When hexagonal zirconium(II) oxide is calculated with WC, the calculated band gap is 0.0 eV.
We ran PBE0@PBE on Ga2AlP2As in Cm and found that its calculated band gap is 2.8 eV.
We ran DFT-LDA on YScTa2O8 in P2 and found that its calculated band gap is 4.1 eV.
We ran DFT (PBE) on jadeite (NaAlSi2O6) in C2/c and found that its calculated band gap is 5.2 eV.
We ran B3LYP on 2H-SnS2 in P-3m1 and found that its calculated band gap is 2.4 eV. As measured, it has a band gap of 2.17 eV.
When an atomically thin sheet of Bi2Br5Cl is calculated with WC, the calculated band gap is 3.0 eV.
When the (001) surface of Ta2NbGe4Si2 in C222 (6.7 Å film) is calculated with DFT (r2SCAN), the calculated band gap is 0.0 eV.
We ran revPBE+D3(BJ) on a (010)-oriented surface of CdP4 (cadmium tetraphosphide) in P21/c (film 10.2 angstroms in thickness) (remark: doubtful: the cells may differ in a second way, such as a distortion that only some of them made, so their differences needn't come from the stated change) and found that its calculated band gap is 0.4 eV. When bulk CdP4 (P21/c) is measured, the band gap is 0.91 eV.
We ran GW (G₀W₀@PBE) on Be2TeSe in Cm and found that its calculated band gap is 2.9 eV.
We ran DFT (PBEsol) on hexagonal lanthanum(III) oxide(0001) surface (film 12.1 angstroms in thickness) and found that its calculated band gap is 4.0 eV. In the lab, bulk La2O3 (P-3m1) shows a band gap of 5.4 eV (single crystal, optical absorption edge).
When ZnAs in Pbca is calculated with PW91, the calculated band gap is 0.3 eV. Experimentally, ZnAs (Pbca) has a band gap of 0.9 eV (diffuse reflectance).
We ran DFT (r2SCAN) on pyrite-type HAlO2(001) surface (film 11.9 angstroms in thickness) and found that its calculated band gap is 5.0 eV.
We ran DFT (PBE) on A15 Nb3In and found that its calculated band gap is 0.0 eV. Experiment gives Nb3In (Pm-3n) a band gap of 0 eV (a metal, no gap).
We ran DFT (PBE) on HfZrCrN3 in I4mm and found that its calculated band gap is 0.0 eV.
When a (10-11)-oriented surface of Mo2N (dimolybdenum nitride) in R-3m (film 4.9 angstroms in thickness) is calculated with DFT-LDA, the calculated band gap is 0.0 eV. Experimentally, bulk Mo2N (phase not stated) has a band gap of 0 eV (a metal, no gap).
We ran DFT-LDA on Co2PdNi2(110) surface in I4mm (film 7.1 angstroms in thickness) and found that its calculated band gap is 0.0 eV.